First-principles data

[DFT (LDA)] KCuTe (space group P63/mmc), (11-20) face, t_film = 8.8 Å: IP = 4.21 eV
[BEEF-vdW] Hg2Zn3Se2Te3 (space group R3m), (11-20) face, t_film = 6.5 Å: IP = 5.53 eV
[DFT-PBEsol] ilmenite-type calcium stannate, (10-11) face, t_film = 18.2 Å: IP = 5.10 eV [observed: CaSnO3 (Pnma): ionisation energy 8.305 eV (film, 12 nm, in situ UPS)]
[DFT (r2SCAN)] Cd2Mn3O8 (space group C2/m), (110) face, t_film = 10.0 Å (remark: not the ground state): IP = 5.86 eV
[DFT-PBEsol] vanadyl phosphate, freestanding sheet: IP = 7.70 eV
[vdW-DF-C09] LiCaCoH6 (space group F-43m), (110) surface, 7.1 Å film: IP = 4.74 eV
[hybrid DFT (HSE06)] germanium disulfide (space group Fdd2), (010) face, t_film = 20.7 Å: IP = 6.99 eV
[DFT-PBEsol] NaLiZnSe2 (space group C2/m), (110) face, t_film = 15.2 Å: IP = 5.10 eV
[PBE0@PBE] BiSbTe2Se, neutral Se-on-Te antisite (site 1 of 4) in a sheet, 20-atom cell (remark: doubtful): IP = 6.09 eV
[r²SCAN+D3(BJ)] CsKS (space group P4/nmm), (100) face, t_film = 12.6 Å: IP = 3.10 eV
[DFT-PBEsol] PbFCl-type NdSeF, (100) face, t_film = 4.0 Å: IP = 5.54 eV
[HSE12s+SOC] Cu2HgSiS3Se (space group Cm), (010) face, t_film = 3.9 Å: IP = 6.44 eV